Simulation summary

(1 0 0)-oriented CaPt2AlSi surface (P4/nmm), 4.1-Å-thick slab / PBEsol (remark: doubtful) / workfunction 3.51 eV
TiAuAl, film with its surfaces parallel to the (11-20) planes, ~9 Å thick, outermost Al replaced by In / LDA / workfunction 4.77 eV
Zr3InC (C2/m), (100) surface, 9.7 Å film / r2SCAN / workfunction 3.68 eV
(0 0 1)-oriented AgCu4 surface (C2/m), 8.2-Å-thick slab / MS1 / workfunction 4.28 eV
(1 1 0)-oriented SrAu3Sn2 surface (C2/m), 9.2-Å-thick slab / LDA / workfunction 3.52 eV
ZrTe2 (zirconium ditelluride) (R-3m), two-dimensional crystal, 2-layer / r2SCAN+D3(BJ)-ATM+SOC (remark: doubtful) / workfunction 4.93 eV
(1 0 0)-oriented Pd4Cu3Sn2 surface (C2/m), 8.0-Å-thick slab / r2SCAN / workfunction 4.45 eV
PtTe2 (platinum ditelluride) (C2/m), two-dimensional crystal, 3-layer / LDA / workfunction 4.74 eV [lab value: PtTe2 (1T, P-3m1): work function 4.65 eV (single crystal, (001) face, ultraviolet photoelectron spectroscopy)]
CrGe, (10-10) film, about 12 Å thick / r2SCAN / workfunction 4.58 eV
RhAuIn4 (P4/mmm), (101) surface, 11.1 Å film / PBEsol / workfunction 4.10 eV
KRhSe2 (R-3m), (11-20) surface, 3.9 Å film / r2SCAN / workfunction 3.28 eV
NpPd2Ge2 (I4/mmm), (100) surface, 8.2 Å film / LDA / workfunction 4.29 eV
ScAu5, film with its surfaces parallel to the (010) planes, around 8 Å in thickness / HSE06 / workfunction 4.45 eV
Sc4Ru3Fe (I4/mmm), (100) surface, 8.9 Å film / r2SCAN / workfunction 4.04 eV
(0 1 0)-oriented La2RuFeSi4 surface (Amm2), 10.5-Å-thick slab / PBEsol / workfunction 3.79 eV
(0 0 1)-oriented Au8ZnAl2 surface (P-1), 13.2-Å-thick slab / r2SCAN+SOC / workfunction 4.95 eV